Calculated properties

compound	space group	case	functional	result	expt.
Sn4Se3S5	Cm	2D slab, 2 layers thick	HSE06@PBE	theoretical energy gap 1.59 eV	bulk SnS1.25Se0.75 (alloy, P-3m1): optical gap = 1.71 eV (300 K, piezoreflectance)
hexagonal close-packed yttrium(0001)	-	8.4 Å thick layer	LDA	electronic density of states near the Fermi level (within about 0.2 eV) 2.059 states/eV per atom	-
MnMoN2	P63/mmc	-	LDA	volume per atom 8.8 Å^3/atom	-
cuprite cuprous oxide(111)	-	4.9 Å thick layer	PBEsol	average nearest-neighbor distance 1.823 Å; geometric slab thickness excluding atomic radii 3.929 Å; minimum interatomic distance 1.803 Å	-